{"formula": "MnRhZn2", "sg": "I4/mmm", "xc": "r2SCAN", "volume [Å³ per atom]": 13.7}
{"formula": "Ca2Zn3Ga4Al", "sg": "P-4m2", "xc": "r2SCAN", "mean Bader basin volume (Ca) [Å³]": 14.3, "mean Bader basin volume (Zn) [Å³]": 18.8, "mean Bader basin volume (Ga) [Å³]": 22.9, "mean Bader basin volume (Al) [Å³]": 12.1}
{"formula": "CsPbNbS4", "sg": "P21/m", "xc": "r²SCAN+rVV10", "distance to the next valence band [eV]": 0.00}
{"formula": "Zr2RuRh", "sg": "P4/mmm", "xc": "r2SCAN", "mean Bader charge (Zr) [e]": 1.56, "mean Bader charge (Ru) [e]": -1.55, "mean Bader charge (Rh) [e]": -1.56}
{"formula": "Y4SnTe3", "sg": "I4/mmm", "case": "119Sn Mössbauer parameters", "xc": "r²SCAN+rVV10", "isomer shift against CaSnO3 or SnO2 (Sn) [mm/s]": 1.82, "quadrupole splitting (Sn) [mm/s]": 0.35, "field gradient Vzz (Sn) [×10²¹ V/m²]": -4.23, "field gradient's asymmetry (Sn)": 0.00}
{"formula": "Ba4La2Cu2O9", "sg": "P-4n2", "xc": "r2SCAN", "gap slope with pressure [meV/GPa]": 5.4, "calculated gap slope with log volume [eV]": -0.49, "calculated least direct gap slope with log volume [eV]": -0.49, "log moment slope with log volume": -0.27, "hydrostatic bulk modulus [GPa]": 90.9}
{"formula": "CoGa2Al6", "sg": "P-62m", "xc": "r2SCAN", "interband ε2 (3 eV)": 31, "interband ε2 (5 eV)": 4.4}
{"formula": "Fr2Sn(NH2)6", "sg": "P-3", "xc": "r2SCAN", "formation energy [eV per atom]": -0.34}
{"formula": "C13H14N4O3S", "sg": "P-1", "xc": "r²SCAN+rVV10", "hole mass (at 19° from [110]) [m_e]": 14, "hole mass (at 14° from [101]) [m_e]": 17}
{"formula": "Eu6SeO12", "sg": "R-3", "xc": "r2SCAN", "field gradient Vzz (Se) [×10²¹ V/m²]": 0.45, "field gradient's asymmetry (Se)": 0.00}
{"formula": "Sc2ZrZn", "sg": "Imm2", "xc": "r2SCAN", "interband ε2 (0.5 eV)": 64, "interband ε2 (0.75 eV)": 40, "interband ε2 (1 eV)": 33, "interband ε2 (1.25 eV)": 21, "interband ε2 (1.5 eV)": 23, "interband ε2 (2 eV)": 20}
{"formula": "YbCu3Fe4O12", "sg": "Im-3", "xc": "r²SCAN+U", "net magnetic moment [μB per atom]": 0.05}
{"formula": "SnS", "sg": "R3m", "xc": "r²SCAN+rVV10", "mean electron effective mass [electron masses]": 0.13, "expt.": "SnS (orthorhombic, Pnma): electron mass 0.45 m_e (density-of-states)"}
{"formula": "C22H16N2O", "sg": "P1", "xc": "r²SCAN + spin-orbit coupling", "valence spin splitting [meV]": 0.00, "conduction spin splitting [meV]": 0.00}
{"formula": "WMoC", "sg": "P21/c", "xc": "r2SCAN", "states at the Fermi level per eV per atom of its element (W 5d)": 0.58, "states at the Fermi level per eV per atom of its element (Mo 4d)": 0.77, "states at the Fermi level per eV per atom of its element (C 2p)": 0.092}
{"formula": "SrZn2AsN", "sg": "Cmcm", "xc": "r2SCAN", "gap slope with pressure [meV/GPa]": -12.6, "calculated gap slope with log volume [eV]": 0.97, "calculated least direct gap slope with log volume [eV]": -3.73, "hydrostatic bulk modulus [GPa]": 77.2}
{"formula": "La3O3(AsO4)", "sg": "C2/m", "xc": "r²SCAN + spin-orbit coupling", "valence spin splitting [meV]": 0.00, "valence spin splitting coefficient α [eV Å]": 0.00, "conduction spin splitting [meV]": 0.00, "conduction spin splitting coefficient α [eV Å]": 0.00}
{"formula": "Nb3Fe5Co3Al", "sg": "P3m1", "xc": "r2SCAN", "states at the Fermi level [per eV per atom]": 0.95}
{"formula": "EuMnBi2", "sg": "I4/mmm", "xc": "r²SCAN+rVV10", "largest spin moment within a sphere [μB]": 6.89, "expt.": "ordered moment 6.4 μB (tetragonal layered, single crystal, for Eu, 1.4 K, high-field magnetisation)"}
{"formula": "Tl2AgAuTe2", "sg": "P-6m2", "xc": "HSE06", "calculated band gap with spin-orbit coupling [eV]": 0.13}
{"formula": "Ti2PtCuGa2", "sg": "P-6m2", "xc": "r2SCAN", "states at the Fermi level per eV per atom of its element (Ti 3d)": 0.76, "states at the Fermi level per eV per atom of its element (Pt 5d)": 0.18, "states at the Fermi level per eV per atom of its element (Cu 3d)": 0.13, "states at the Fermi level per eV per atom of its element (Ga 4s)": 0.011, "states at the Fermi level per eV per atom of its element (Ga 4p)": 0.23}
{"formula": "PdPtB", "sg": "Pmn21", "xc": "r2SCAN", "resistivity times mean free path along worst axis [×10⁻¹⁶ Ω m²]": 20.7}
{"formula": "CsSrRuCl6", "sg": "P312", "xc": "r²SCAN+rVV10", "energy above hull [meV/atom]": 111, "cohesive energy [eV/atom]": 3.72, "density [g/cm³]": 2.89}
{"formula": "YCo3B2", "sg": "P6/mmm", "xc": "r2SCAN", "field gradient Vzz (B) [×10²¹ V/m²]": -0.22, "field gradient's asymmetry (B)": 0.15, "quadrupole coupling size (B) [MHz]": 0.216, "highest NQR line (B) [MHz]": 0.109}